Simulation summary

trigonal Mg2SrP2 [P-3m1] was studied in diffusion Monte Carlo on cohesion (with LDA's fixed nodes, against r²SCAN+rVV10), where its change in cohesive energy on going from DFT to diffusion QMC equals -0.31 eV atom⁻¹. orthorhombic Ir3Zr2Si5 [Ibam] was studied in DFT (r2SCAN), where its volume equals 15.7 A^3/atom. Within hybrid DFT (HSE06), trigonal Ba3Si6O12N2 [P-3] (temperature: 300) is found to have a largest principal value of the lattice thermal conductivity tensor at room temperature (HSE06, phonon BTE) of 2.83 W/(m·K), an average isotopically pure lattice thermal conductivity at room temperature (BTE, HSE06) of 2.44 W/(m·K), a 4ph share of the total scattering rate of heat-carrying phonons at room temperature (HSE06 phonon BTE) of 9.0 %, a mean free path above which phonons carry half of the heat at room temperature (Boltzmann transport, HSE06) of 4.6 nm, a lattice thermal conductivity along the a axis at room temperature from the Boltzmann transport equation with HSE06 of 2.83 W/(m·K) and a bb component of the lattice thermal conductivity tensor at room temperature (BTE with HSE06 force constants) of 2.83 W/(m·K). Experimentally, ZnC5PO3NH6Cl2 (P21/c) has a volume of 12.99 Å³/atom (110 K, diffraction). monoclinic ZnC5PO3NH6Cl2 [P2_1/c] was studied in r²SCAN+D4, where its volume equals 13.0 A^3/atom. monoclinic Mg2Cs3H7 [P2_1/m] was studied in hybrid DFT (HSE06), where its calculated minimum direct band gap equals 4.27 eV. Within DFT (r2SCAN), orthorhombic ZrCrCuSe4 (110) [Imma] is found to have a specific surface energy of 0.51 J/m^2. hexagonal Ni3Co3Fe [P6_3/m] was studied in DFT (r2SCAN), where its μ_0M (r2SCAN) equals 1.58 T. tetragonal ZnRu5Si4 [P4/mmm] was studied in PBEsol+DMFT at 600 K with a fixed double counting, where its magnetic-ion character at the poorer band edge in DMFT, set to 0 if gapless or if a wide band determines the gap equals 0.00 %. orthorhombic VMgO3 [Cmcm] was studied in DFT (r2SCAN) (remark: the magnetic order is undecided), where its total magnetic moment per atom equals 0.20 μB per atom. orthorhombic NiCrP [Pnma] was studied in DFT (r2SCAN), where its bulk modulus equals 172 GPa. ThRu2Si2 [I4/mmm] was studied in derived from the RPA on the volume (on r²SCAN's orbitals), where its RPA-calculated Th mass loading per unit volume equals 4.49 g/cm^3. Within DFT-PBEsol, the (10-11) surface of Li3V2Sb4 [P63/mmc] is found to have a specific surface energy of 0.94 J/m^2.